Simulation summary

formula; space group; system; method; remark; result; experiment
NaCl-type yttrium monoselenide; -; -; GGA-PBE; -; V/N 24.0 Å³/atom; volume = 23.76 Å³/atom (diffraction)
Zn₂CdS₃; P3m1; -; GW (G₀W₀@PBE); -; computed direct gap Eg,dir 2.510 eV; -
stishovite (silicon(IV) oxide); -; -; GGA-PBEsol; -; V/N 8.0 Å³/atom; volume = 7.75 Å³/atom (diffraction)
TiTaGe2; P4mm; on the lattice of TiMoGe2; GGA-PBEsol; -; "300 K lattice-scattering resistivity in the basal plane 10.10 micro-ohm cm; ρc (phonon-limited, 300 K) 28.44 micro-ohm cm; λ 0.365; electron mean free path λ (300 K) 7.766 nm"; -
wurtzite gallium monophosphide; P6₃mc; -; PET-OMAD-S (machine-learned potential); without LO-TO splitting; maximum zone-center phonon frequency (no LO-TO splitting) 355 cm^-1; GaP (zinc blende, F-43m): highest zone-centre phonon = 367 cm⁻¹ (Raman spectroscopy)
half-Heusler ScNiSb; F-43m; -; PET-OMAD-S (machine-learned potential); -; "modulus of rigidity (Hill average) 62.88 GPa; E_VRH 158.0 GPa; elastic stiffness constant C11 197.0 GPa; elastic stiffness constant C12 63.72 GPa; elastic stiffness constant C44 60.48 GPa; ν (Hill average) 0.257"; -
rock-salt lutetium(III) nitride; -; -; GGA-PBE; -; electronic density of states near the Fermi level (within about 0.4 eV) 0.039 states/eV per atom; -
ZnMgO₂; R3̄m; (112̄0) in-plane biaxial strain of -1.5%; GGA-PBEsol; -; computed direct gap Eg,dir 2.991 eV; ZnMgO2 (alloy, P63mc): band gap = 4.5 eV (film)